Computed values

Cd<sub>2</sub>Ge<sub>2</sub>AsP<sub>3</sub> (001) [C2] was studied in DFT (r2SCAN), where its γ<sub>surf</sub> equals 0.8 J/m².
Zn<sub>3</sub>Ta<sub>2</sub>O<sub>8</sub> [C2/c] was studied in hybrid DFT (HSE06), where its computed lowest direct bandgap equals 5.65 eV. Measurements on it find a band gap of 4.5 eV (powder, UV-Vis diffuse reflectance).
L10 MnPt was studied in DFT (r2SCAN), where its transport spin polarisation P<sub>t</sub> (negative for minority spin) equals 0.00 %, its minimum plasma energy ħω_p over all directions equals 2.60 eV, its intraband plasma frequency maximised over crystal directions equals 2.64 eV, its resistivity–mean free path product equals 51.3 10⁻¹⁶ Ω m², its minimum ρλ over the transport axes equals 51.2 10⁻¹⁶ Ω m² and its ρλ along the worst axis equals 51.5 10⁻¹⁶ Ω m².
Within DFT (r2SCAN), Co<sub>4</sub>InO<sub>8</sub> [F-43m] (remark: the magnetic order is undecided) is found to have a maximum on-site magnetic moment of 0.26 μ_B, a magnetisation μ<sub>0M</sub> of 0.00 T, a magnitude of the spin polarization at the Fermi level of 75 % and a ferromagnetic stabilization energy relative to the lowest competing magnetic order of -1 meV per magnetic atom.